Computed values

crystal, symmetry, case, expt., theory, remark, result
Ge1 O4 Si1, C2221, "indium-on-germanium substitution (In_Ge), 1 in 4", -, HSEsol, -, calculated widest DOS gap near the Fermi level E_F 5.434 eV; calculated HOMO-LUMO gap 0.000 eV
Si2GeN4, P21/m, -, -, PBE0@PBE, -, calculated widest DOS gap near the Fermi level E_F 6.139 eV; calculated HOMO-LUMO gap 6.139 eV
Al6 As1 P4 Sb1, Cm, -, -, DFT-r2SCAN, -, calculated widest DOS gap near the Fermi level E_F 1.342 eV; calculated HOMO-LUMO gap 1.342 eV
Ge1 O6 Si2, C2, -, -, DFT-r2SCAN, -, calculated widest DOS gap near the Fermi level E_F 5.214 eV; calculated HOMO-LUMO gap 5.214 eV
beta-cristobalite silicon dioxide, I-42d, -, "SiO2 (amorphous, fused silica): band gap 9.0 eV (298 K)", DFT-r2SCAN, -, calculated widest DOS gap near the Fermi level E_F 6.364 eV; calculated HOMO-LUMO gap 6.364 eV
beta-trisilicon tetranitride, -, "neutral silicon vacancy defect (Vac_Si), 28-atom cell", undoped Si3N4 (amorphous): band gap 5.0 eV (stoichiometric), DFT-r2SCAN, -, calculated widest DOS gap near the Fermi level E_F 3.484 eV; calculated HOMO-LUMO gap 0.000 eV
Ga1 In1 N2, P3m1, "neutral antisite indium on the gallium sublattice (In_Ga), 36-atom cell", "In0.5Ga0.5N (alloy, wurtzite, P63mc): band gap 1.75 eV (film, 295 K, optical absorption)", HSE06@PBE, -, calculated widest DOS gap near the Fermi level E_F 1.346 eV; calculated HOMO-LUMO gap 1.346 eV
Ge1 In1 O7 Sc1 Si1, P1, "nitrogen-on-oxygen substitution (N_O) (site 2 of 7), 1 in 21", -, DFT-r2SCAN, doubtful, calculated widest DOS gap near the Fermi level E_F 2.001 eV
wolframite-type MnMoO4, P2/c, -, -, RPBE+U, doubtful, calculated widest DOS gap near the Fermi level E_F 1.420 eV
zinc metasilicate, R32, "gallium-on-silicon substitution (Ga_Si), 1 in 8", -, DFT-PBEsol, -, calculated widest DOS gap near the Fermi level E_F 3.124 eV; calculated HOMO-LUMO gap 0.000 eV
Ge1 O2 Sn1, P4/nmm, "neutral oxygen vacancy defect (Vac_O) (next to 4 Ge), 32-atom cell", -, HSE06@PBE, doubtful, calculated widest DOS gap near the Fermi level E_F 0.716 eV
ScInO3, P63/mmc, "neutral In vacancy, 30-atom cell", -, DFT-HSE06, -, calculated widest DOS gap near the Fermi level E_F 3.132 eV; calculated HOMO-LUMO gap 0.000 eV; net spin magnetization integrated over the cell 3 Bohr magnetons; largest local magnetic moment (spin contribution) 0.303 Bohr magnetons